DFT results

LDA gives celestine (strontium sulphate) an energy of formation of -2.6 eV/atom. In the lab, it shows a formation enthalpy of -345.3 kcal/mol (celestite, 298 K). CAM-B3LYP gives Nb2Rb3AsSe11 (No. 9) (structure relaxed with r2SCAN+rVV10) a theoretical band gap of 4.6 eV. PBE+D3 predicts that lithium trihydrogen selenite (No. 7) has a lattice constant a of 5.467 Å, a lattice constant b of 7.907 Å, a lattice constant c of 7.087 Å and a cell angle β of 122.31 degrees. r2SCAN0 predicts that Ga2Na2GeS6 (No. 43) (at the r2SCAN geometry) has a theoretical band gap of 4.8 eV. In the lab, it shows a band gap of 3.1 eV.